According to HSE06 with spin-orbit coupling where it matters, over all directions, ilmenite magnesium metastannate has a mean electron mass of 0.33 electron masses.

At the DFT-HSE06 level, ilmenite NiTiO3 (R-3) shows a largest atomic moment of 1.71 μB, a magnetisation of 0.00 T and a lead of parallel spins over the best other order of -2 meV per magnetic atom. Measurements on NiTiO3 (R-3) find an ordered moment of 2.25 μB (ilmenite, for Ni) and a saturation moment per atom of 0.446 μB (in a saturating field, 1.5 K, pulsed-field magnetisation).

According to DFT-r2SCAN, trigonal BaHf₆N₉ (P-31m, trigonal) has a shear modulus of 56 GPa and a Young's modulus of 145 GPa.

According to DFT-r2SCAN, MgBeSi2N4 (Pc) has an energy of formation of -1.34 eV per atom.

According to r2SCAN+U, orthorhombic Y₄V₃SiO₁₆ (C222, orthorhombic) has a calculated band gap of 0.00 eV.

According to DFT-r2SCAN, tetragonal Co₂AlB₂ (I4₁/amd, tetragonal) has an energy of formation of -0.24 eV per atom.

According to DFT-r2SCAN, cubic Mo₃PtN (Pm-3m, cubic) has a density of 12.16 g/cm³, an energy above competing phases of 65 meV/atom, a cohesive energy of 5.76 eV/atom and a states at Fermi level of 0.73 per eV per atom.

At the DFT-HSE06 level, MgHg4TeSe4 (I-4) shows a calculated least direct gap of 0.58 eV and a calculated band gap with spin-orbit coupling of 0.41 eV.

At the DFT-HSE06 level, orthorhombic RhSn₁₀Ge₄SbO₃₂ (Fmm2, orthorhombic) shows a volume of 11.2 Å³ per atom.

At the DFT-r2SCAN level, monoclinic Cu₁₆Ta₉Nb₆WO₄₈ (C2, monoclinic) shows a shear modulus of 28 GPa and a Young's modulus of 74 GPa.

At the DFT-r2SCAN level, orthorhombic Co₃Ge (Cmcm, orthorhombic) shows a calculated band gap of 0.00 eV.

At the DFT-r2SCAN level, tetragonal Rh₂AlSn (P4/mmm, tetragonal) shows a density of 9.68 g/cm³, a cohesive energy of 5.11 eV/atom and a states at Fermi level of 0.366 per eV per atom.

According to DFT-r2SCAN, tetragonal Y₂VO₄(AsO₄) (I-4m2, tetragonal) has a bulk modulus of 139 GPa.

According to DFT-r2SCAN, trigonal Ca₂MgGeS₄ (P3m1, trigonal) has a bulk modulus of 57 GPa.

According to DFT-r2SCAN, LaMnHfTiO6 (P2/c) (remark: the magnetic order is undecided) has a largest atomic moment of 4.13 μB, a magnetisation of 0.00 T and a lead of parallel spins over the best other order of -8 meV per magnetic atom.

At the DFT (LDA) level, the H interstitial in hexagonal Ni₂GeAs (P-6m2, hexagonal) shows a binding energy of one added H atom of -0.57 eV, a volume that one added H atom takes up of 3.9 Å³ and a change of the cell's net moment with one H atom added of 0.00 μB.

At the the study of adsorption in HSE06+D4 (starting from r2SCAN's structures) level, the rhombohedral potassium bismuthate (0001) surface (R-3, rhombohedral) (slab: large) shows an adsorption energy of OH by HSE06+D4 of 2.36 eV.

At the DFT-HSE06 level, rhombohedral RaGeO₃ (R-3m, rhombohedral) shows a calculated band gap of 3.21 eV.

According to DFT-r2SCAN, the (01-1) surface of Ni13Pd2 (P-1) has a surface energy of 2.02 J/m².

According to r2SCAN+rVV10, trigonal ordered Mg₀.₂₅Zn₀.₇₅Te₀.₂₅S₀.₇₅ (P3m1, trigonal) has a volume of 22.2 Å³ per atom.

At the DFT-r2SCAN level, cubic Sc₄Ir₇As₆ (Im-3m, cubic) shows a volume of 16.1 Å³ per atom.

According to DFT-HSE06, garnet-type Sr₃Y₂Ge₃O₁₂ has a volume of 14.1 Å³ per atom.

At the r2SCAN+rVV10 level, triclinic Mg₃HfBe₂B₂₆ (P-1, triclinic) shows an energy of formation of -0.12 eV per atom.

According to DFT-r2SCAN, Sc2Zr3HgB8Bi (P3m1) has a volume of 13.0 Å³ per atom.